DFT results

trigonal TiNi$_{2}$Al$_{3}$ [P$\bar{3}$m1] by DFT (PBEsol) => density of states within about 0.2 eV of the Fermi level 0.543 states/eV per atom, Drude plasma energy (mean over directions) 4.319 eV, Drude plasma energy (in the basal plane) 3.943 eV, Drude plasma energy (along c) 4.987 eV, resistivity times mean free path, ρλ (mean over directions) 11.66 10⁻¹⁶ Ω m², resistivity times mean free path, ρλ (in the basal plane) 13.83 10⁻¹⁶ Ω m²
monoclinic ZrSnO$_{4}$ [C2/c] by DFT (LDA) => calculated smallest direct gap 3.307 eV
orthorhombic ordered Ge$_{0.75}$Si$_{0.25}$ [Pmma] by DFT (r2SCAN) => volume 22.0 Å³ per atom
cubic MgYPd$_{2}$ [Fm$\bar{3}$m] by PET-OMAD-S (machine-learned potential) => volume 18.4 Å³ per atom
monoclinic ordered Hf$_{0.25}$Zr$_{0.75}$S$_{2}$ [Pm] by DFT (LDA) (remark: doubtful) => mean electron mass 0.52 electron masses
tetragonal ordered AuBr$_{0.5}$I$_{0.5}$ [P4$_{2}$cm] by r²SCAN+D3(BJ) => energy of formation -0.24 eV per atom
tetragonal ZnInAl [P4/nmm] by DFT (PBEsol) => volume 18.8 Å³ per atom
Zn3Al [C2/m] by optB88-vdW => calculated band gap 0.00 eV
rhombohedral Hg$_{4}$Cd$_{3}$Se$_{2}$Te$_{5}$ [R3m], in the Hg$_{4}$Zn$_{3}$Se$_{2}$Te$_{5}$ lattice by DFT (r2SCAN) (remark: without LO-TO splitting) => top optical phonon 201 cm⁻¹
IrRhZnAl [F-43m], -1.6% biaxial strain in the (110) plane by DFT (PBEsol) => lowest optical phonon at the zone centre (negative if imaginary) 175.4 cm⁻¹
Ba2SrCaS4 [P2/m] by DFT (PBEsol) => energy of formation -2.15 eV per atom
tetragonal ordered Cd$_{0.25}$Hg$_{0.25}$Zn$_{0.5}$S [P$\bar{4}$2m] by PET-OMat-S+D3(BJ) (machine-learned potential) => volume 22.3 Å³ per atom
cubic Laves phase TaCr$_{2}$, +1% uniaxial deformation along [111] by BEEF-vdW => density of states within about 0.2 eV of the Fermi level 1.042 states/eV per atom, energy relative to the unstrained cell 0.951 meV/atom, uniaxial stress, positive in tension 2.344 GPa
KHS [P21/m], +2.4% biaxial strain in the (001) plane, other dimensions held by DFT (LDA) (remark: doubtful: it relaxed to a cell whose proportions differ from the given one's by over 8%) => energy relative to the unstrained cell 3.737 meV/atom, mean in-plane stress, positive in tension 1.128 GPa
orthorhombic ordered In$_{0.4}$Ga$_{0.4}$Al$_{0.2}$N [Imm2] by PET-OMAD-S+D3(BJ) (machine-learned potential) (remark: without LO-TO splitting) => top optical phonon 710 cm⁻¹
In2Ga2S3Se [R3m] by DFT (LDA) => calculated smallest direct gap 0.666 eV
orthorhombic ordered BeHgS$_{0.5}$Te$_{1.5}$ [Pmm2], -3% biaxial strain in (001), no Poisson relaxation by PET-OMAD-S+D3(BJ) (machine-learned potential) (remark: without LO-TO splitting) => top optical phonon 549 cm⁻¹
TaVPd2Al2 [P-4m2] by vdW-DF3-opt2 => shear modulus (Hill average) 56.34 GPa, Young's modulus (Hill average) 150.2 GPa, elastic constant C11 234.6 GPa, elastic constant C12 92.58 GPa, elastic constant C13 121.3 GPa, elastic constant C33 207.1 GPa
trigonal Cu$_{2}$Ga$_{3}$ [P$\bar{3}$m1] by PET-OMAD-S (machine-learned potential) => volume 14.9 Å³ per atom
tetragonal BeAg2SiTe4 [I-42m] by hybrid DFT (HSE06) => lowest optical phonon at the zone centre (negative if imaginary) 48.55 cm⁻¹
tetragonal Li$_{2}$RaSnSe$_{4}$ [I$\bar{4}$2m] by r²SCAN+D3(BJ) => mean electronic relative permittivity 5.181, long-wavelength refractive index (mean over directions) 2.276, birefringence (extraordinary less ordinary index) -0.017
Mg2PdAl [P63/mmc] by DFT (LDA) (remark: doubtful: it includes the strain energy of another functional's geometry) => energy of formation -0.50 eV per atom
NiAs-type BaO [P63/mmc], started as P63/mmc by hybrid DFT (HSE06) => calculated smallest direct gap 3.875 eV [experimental value: BaO (NaCl type, Fm-3m): smallest direct gap 3.98 eV (single crystal, 2 K, direct gap at X point)]
rhombohedral ordered Sc$_{0.5}$Al$_{0.5}$N [R$\bar{3}$m], -1.6% uniaxial deformation along [11$\bar{2}$0] by DFT (r2SCAN) => calculated smallest direct gap 2.969 eV
delafossite copper aluminum oxide [R$\bar{3}$m], +3% biaxial strain parallel to (10$\bar{1}$0) by HSE06+BSE => energy of the lowest bright exciton 3.520 eV, refractive index at 589 nm with excitons 2.469
orthorhombic CdSnS$_{3}$ [Pnma] by PET-OMAD-S (machine-learned potential) (remark: without LO-TO splitting) => top optical phonon 344 cm⁻¹
tetragonal MgMoIr$_{2}$ [P4/mmm] by DFT (PBEsol) => density of states within about 0.2 eV of the Fermi level 0.593 states/eV per atom, mean Fermi velocity 5.703 10⁵ m/s, shear modulus (Hill average) 121.3 GPa, Young's modulus (Hill average) 304.6 GPa, elastic constant C11 434.1 GPa, elastic constant C12 81.42 GPa
monoclinic FrAgCu$_{2}$Se$_{2}$ [C2/m], -2% biaxial strain parallel to (010) by DFT (PBEsol) => energy relative to the unstrained cell 2.748 meV/atom, mean in-plane stress, positive in tension -0.752 GPa
trigonal K$_{2}$BaMnBr$_{6}$ [P$\bar{3}$m1] by DFT (PBEsol) => mean electron mass 1.65 electron masses
trigonal NiCu$_{3}$Mg$_{2}$ [P$\bar{3}$m1] by PET-OMat-S (machine-learned potential) => elastic constant C44 32.17 GPa, Poisson's ratio (Hill average) 0.384, longitudinal speed of sound in a polycrystal 4.424 km/s, transverse speed of sound in a polycrystal 1.923 km/s, elastic Debye temperature 268.2 K
hexagonal Cu$_{3}$Sn [P6$_{3}$/mmc], -1.5% biaxial strain parallel to (11$\bar{2}$0) by DFT (r2SCAN) => volume 13.9 Å³ per atom [experimental value: unstrained Cu3Sn (Cmcm): volume 14.29 Å³/atom (293 K, diffraction)]
orthorhombic Zr$_{3}$SeS [Cmcm] by rVV10 => shear modulus (Hill average) 47.77 GPa, Young's modulus (Hill average) 116.7 GPa, highest zone-centre vibration of the computed cell 281.3 cm⁻¹, energy of mixing from Zr3Se2 and Zr3S2 in the I4/mmm structure 14.73 meV/atom, Poisson's ratio (Hill average) 0.221, longitudinal speed of sound in a polycrystal 4.723 km/s